{"compound": "Tb2Rh4Ga3 intermetallic", "space_group": "Cmce", "method": "DFT-r2SCAN", "volume [Å³/atom]": 17}
{"compound": "Sc2Mg3Ni2 intermetallic", "space_group": "Cmmm", "method": "DFT-r2SCAN", "volume [Å³/atom]": 19}
{"compound": "SrSn3S4 (strontium tin sulfide)", "space_group": "Pm", "method": "DFT-r2SCAN", "volume [Å³/atom]": 26}
{"compound": "ordered CuIn0.5Al0.5O2", "space_group": "P-3m1", "method": "DFT-r2SCAN", "volume [Å³/atom]": 12}
{"compound": "Zn2GeTe4", "space_group": "I-42m", "method": "r²SCAN+rVV10", "volume [Å³/atom]": 30}
{"compound": "Cs3LaBi2O6", "space_group": "P-3m1", "method": "r²SCAN+rVV10", "volume [Å³/atom]": 23}
{"compound": "Sr2CuAs2O8", "space_group": "C2/m", "method": "r²SCAN+U", "volume [Å³/atom]": 13}
{"compound": "HfCuSiAs", "space_group": "P4/nmm", "method": "rev-vdW-DF2", "volume [Å³/atom]": 16}
{"compound": "GeSiTe3", "space_group": "R-3", "method": "DFT-HSE06", "volume [Å³/atom]": 38}
{"compound": "MgNi4O5(O2)2", "space_group": "P2/c", "method": "r²SCAN+U", "volume [Å³/atom]": 13}
{"compound": "V4SiC3", "space_group": "P63/mmc", "method": "DFT-r2SCAN", "volume [Å³/atom]": 10}
{"compound": "Pt7Cu5 intermetallic", "space_group": "C2/m", "method": "r²SCAN+rVV10", "volume [Å³/atom]": 14}
{"compound": "ThTiO4 (thorium titanium oxide)", "space_group": "I41/amd", "method": "DFT-r2SCAN", "volume [Å³/atom]": 15}
{"compound": "NiAs-type TiSb", "space_group": "P63/mmc", "method": "r²SCAN+rVV10", "volume [Å³/atom]": 22, "experiment": "volume = 22.91 Å³/atom (diffraction)"}
{"compound": "AgZnPS4", "space_group": "Pna21", "method": "DFT-r2SCAN", "volume [Å³/atom]": 21, "experiment": "volume = 20.59 Å³/atom (diffraction)"}
{"compound": "Na4PbSi2Se6", "space_group": "C2", "method": "r²SCAN+rVV10", "volume [Å³/atom]": 25}
{"compound": "Bi2OF4", "space_group": "C2/c", "method": "DFT-r2SCAN", "volume [Å³/atom]": 14}
{"compound": "TiTaN (titanium tantalum nitride)", "space_group": "P4/nmm", "method": "DFT-PBEsol", "volume [Å³/atom]": 12}
{"compound": "La3GaO6", "space_group": "Cmc21", "method": "DFT-r2SCAN", "volume [Å³/atom]": 16}
{"compound": "Y8Ge5As", "space_group": "I-4", "method": "DFT-r2SCAN", "volume [Å³/atom]": 25}
{"compound": "BaSn3S4 (barium tin sulfide)", "space_group": "Pm", "method": "r²SCAN+rVV10", "volume [Å³/atom]": 26}
{"compound": "BaSn2 intermetallic", "space_group": "P-3m1", "method": "DFT-r2SCAN", "volume [Å³/atom]": 36, "experiment": "volume = 34.65 Å³/atom (293 K, diffraction)"}
{"compound": "KNa2P", "space_group": "Pmmn", "method": "r²SCAN+rVV10", "volume [Å³/atom]": 27}
{"compound": "Na3Pt7B2", "space_group": "R-3m", "method": "DFT-r2SCAN", "volume [Å³/atom]": 16}
{"compound": "Tl2Sb3Te6", "space_group": "R-3m", "method": "r²SCAN+rVV10", "volume [Å³/atom]": 33}
{"compound": "Na2MgSn intermetallic", "space_group": "P63/mmc", "method": "DFT-r2SCAN", "volume [Å³/atom]": 28, "experiment": "volume = 27.85 Å³/atom (293 K, diffraction)"}
{"compound": "wurtzite BP", "space_group": "P63mc", "method": "DFT-r2SCAN", "volume [Å³/atom]": 12, "experiment": "BP (F-43m): volume = 11.77 Å³/atom (diffraction)"}
{"compound": "Cu3Zn intermetallic", "space_group": "P-6m2", "method": "DFT-r2SCAN", "volume [Å³/atom]": 12}
{"compound": "Hf4Cd2O (hafnium cadmium oxide)", "space_group": "C2/m", "method": "DFT-r2SCAN", "volume [Å³/atom]": 19}
{"compound": "La2N2S", "space_group": "C2/m", "method": "DFT-r2SCAN", "volume [Å³/atom]": 19}
{"compound": "In2BiAs (indium bismuth arsenide)", "space_group": "I-42d", "method": "r²SCAN+rVV10", "volume [Å³/atom]": 33}
{"compound": "Pb2Ti3O8 (lead titanium oxide)", "space_group": "C2/m", "method": "DFT-HSE06", "volume [Å³/atom]": 14}